DFT results

the lead cadmium selenide PbCd5Se6 in P3m1, trigonal was studied in GLLB-SC (remark: doubtful), where its hole conductivity effective mass (directional harmonic mean) equals 1.747 m_0.
the titanium bismuth oxide TiBiO3 in Pm-3m, cubic was studied in PET-OMat-S (machine-learned potential), where its longitudinal wave velocity of the polycrystalline aggregate equals 5.618 km/s, its v_t (polycrystal) equals 2.667 km/s and its elastic Debye temperature θ_D equals 385.2 K.
SrPbPBr in Pmm2, orthorhombic (cell parameters taken from BaPbPBr) was studied in LAK, where its calculated electronic band gap equals 0.33 eV.
Within PET-MAD-S 1.6 (machine-learned potential), the indium gallium aluminum phosphide In3Ga2AlP6 in P3m1, trigonal is found to have a C44 of 31.75 GPa.
Within PET-OMAD-S (machine-learned potential), the iron silicide Fe2Si5 in P4/mmm, tetragonal (-3% equibiaxial strain in (001)) is found to have an E_strained − E_unstrained of 27.36 meV per atom and an average in-plane stress (tensile positive) of -12.09 GPa.
Ag3Cu3Bi2 in Pmm2 was studied in PET-OMat-S (machine-learned potential), where its E_form equals 0.15 eV per atom.
ordered Sn0.2Si0.8C in P3m1, trigonal (external pressure of 3 GPa) was studied in PBEsol, where its atomic volume equals 11.2 Å^3/atom.
barium aluminum tantalate in Fm-3m, cubic was studied in r²SCAN, where its density ρ equals 7.577 g/cm³, its average nearest-neighbor distance equals 2.147 Å, its a equals 7.975 Å and its average of the 6 shortest interatomic distances from the Al site equals 1.974 Å.
Within r²SCAN, InTe in Fm-3m is found to have an atomic volume of 30.2 Å^3/atom. In experiments on it, the volume is 29.22 Å³/atom (diffraction).
Within PBEsol, ordered MoSe0.5Te1.5 in P3m1, trigonal (remark: doubtful: it includes the strain energy of another functional's geometry) is found to have an E_form of -0.39 eV per atom.
Within r²SCAN, a sheet of hafnium(IV) selenide is found to have an electron affinity of 4.91 eV.
Within PBE, the silver lithium tantalum oxide AgLiTa2O6 in R3, rhombohedral is found to have an E_form of -2.34 eV per atom.
ordered Hf0.75Zr0.25O2 in Pmm2, orthorhombic (+1% uniaxial deformation along [001]) was studied in PET-MAD-S 1.6 (machine-learned potential), where its E_strained − E_unstrained equals 1.068 meV per atom and its applied uniaxial stress (σ > 0 for tension) equals 2.966 GPa.
magnesium monoxide (+3% equibiaxial strain in (001)) was studied in rigid-ion Morse (force field), where its atomic volume equals 9.9 Å^3/atom. In experiments on unstrained MgO (Fm-3m), the volume is 9.34 Å³/atom (300 K, diffraction).
ordered Ba0.5Ca0.5TiO3 in Pmm2, orthorhombic (+3% uniaxial deformation along [010]) was studied in rigid-ion Morse (force field) (remark: doubtful), where its atomic volume equals 12.2 Å^3/atom.
Within LDA, MnFe2Ni3 intermetallic in P2/m, monoclinic (-1.5% equibiaxial strain in (001)) is found to have a calculated electronic band gap of 0.00 eV.